DFT results

Q: What does vdW-DF3-opt1 give for TiAuIn2 (space group P4/mmm)?
A: The formation energy is -0.25 eV per atom.

Q: What does r2SCAN give for La2YRu3Si6 (space group C2/m)?
A: The formation energy is -0.78 eV per atom.

Task: estimate the SevenNet-0 (machine-learned potential) result for In2Te3 (space group P21/m, monoclinic).
Answer: formation energy -0.35 eV per atom
When In2Te3 (F-43m) is measured, the formation enthalpy is -191.7 kJ/mol.

Q: What does HSE06 give for TaRu5Si4 (space group P4/mmm)?
A: The formation energy is -0.79 eV per atom.

Task: estimate the MACE-MPA-0 (machine-learned potential) result for In2AlGa3P6 (space group P1, triclinic).
Answer: formation energy -0.38 eV per atom

Task: estimate the r2SCAN result for ordered Cd0.8Zn0.2Se0.2Te0.8 (space group I-4m2, tetragonal).
Answer: formation energy -0.59 eV per atom

Q: What does r2SCAN+D3(BJ) give for BiSCl (space group P3m1, trigonal)?
A: The formation energy is -0.79 eV per atom.
As measured, BiSCl (Pnma) has a formation enthalpy of -207.5 kJ/mol (powder, 298 K, decomposition pressure measurements).

Q: What does LDA give for Ca2NiAuN (space group P4/mmm, tetragonal)?
A: The formation energy is -0.87 eV per atom.

Q: What does HSE06 give for Ni4BP (space group P4/mmm, tetragonal) (remark: doubtful: it includes the strain energy of another functional's geometry)?
A: The formation energy is -0.31 eV per atom.

Q: What does r2SCAN+SOC give for ordered CsAuSe1.5S0.5 (space group Amm2, orthorhombic) (remark: doubtful: it includes the strain energy of another functional's geometry)?
A: The formation energy is -0.74 eV per atom.

Q: What does PBEsol give for CaMgLi (space group I4mm, tetragonal)?
A: The formation energy is -0.04 eV per atom.

Q: What does LDA give for AuSnBi (space group P3m1, trigonal)?
A: The formation energy is -0.10 eV per atom.

Q: What does LDA give for ordered Zn0.25Cd0.5Hg0.25Se (space group Cm, monoclinic)?
A: The formation energy is -0.47 eV per atom.

Q: What does SevenNet-0 (machine-learned potential) give for Mo3N2 (space group R-3m)?
A: The formation energy is -0.38 eV per atom.

Q: What does PET-OMAD-S (machine-learned potential) give for Sc2Te2Se (space group Cc, monoclinic)?
A: The formation energy is -1.33 eV per atom.

Task: estimate the PBEsol result for Nd3PbN (space group Pm-3m).
Answer: formation energy -1.03 eV per atom

Task: estimate the HSE06+D3(BJ) result for TiHf3SSe7 (space group P3m1).
Answer: formation energy -1.51 eV per atom

Q: What does PET-OMat-S (machine-learned potential) give for Hf3Pd (space group P4/mmm, tetragonal)?
A: The formation energy is -0.37 eV per atom.

Task: estimate the HSE06 result for Y2BiTe (space group R-3m, rhombohedral).
Answer: formation energy -1.36 eV per atom

Q: What does OFR2 give for LaPt2ZnSi2 (space group P-3m1, trigonal) (remark: doubtful: it includes the strain energy of another functional's geometry)?
A: The formation energy is -0.85 eV per atom.

Task: estimate the SevenNet-l3i5 (machine-learned potential) result for CdCu2Zn2Se5 (space group R3m, rhombohedral).
Answer: formation energy -0.41 eV per atom

Q: What does MS-PBEl give for Au2Ag2Al (space group I4/mmm, tetragonal)?
A: The formation energy is -0.26 eV per atom.

Task: estimate the r2SCAN result for FeSi-type CrSi.
Answer: formation energy -0.12 eV per atom
Experiment gives it a formation enthalpy of -15 kcal/mol (298 K).

Task: estimate the PBEsol result for BaRaPd2O6 (space group P3m1, trigonal).
Answer: formation energy -1.53 eV per atom

Task: estimate the LDA result for Ti2N (space group Cmcm, orthorhombic).
Answer: formation energy -1.60 eV per atom
In the lab, Ti2N (P42/mnm) shows a formation enthalpy of -397.4 kJ/mol (handbook value quoted as experimental).

Task: estimate the MS1 result for MgCdZn2S4 (space group R3m) (remark: doubtful: it includes the strain energy of another functional's geometry).
Answer: formation energy -0.93 eV per atom

Q: What does SevenNet-l3i5 (machine-learned potential) give for Y4SeS3Te2 (space group C2)?
A: The formation energy is -1.84 eV per atom.

Q: What does RPA@PBEsol give for HfIr2Cu (space group P4/mmm, tetragonal) (remark: doubtful: it includes the strain energy of another functional's geometry)?
A: The formation energy is -0.59 eV per atom.

Task: estimate the r2SCAN result for TaW6 (space group R-3m, rhombohedral).
Answer: formation energy -0.06 eV per atom

Task: estimate the r2SCAN result for Ni2Si3 (space group P63/mmc).
Answer: formation energy -0.38 eV per atom

Q: What does HSE06 give for TaTi3 (space group I4/mmm, tetragonal) (remark: doubtful: it includes the strain energy of another functional's geometry)?
A: The formation energy is 0.11 eV per atom.

Task: estimate the r2SCAN+D3(BJ) result for Sn3S2Se4 (space group P3m1, trigonal).
Answer: formation energy -0.48 eV per atom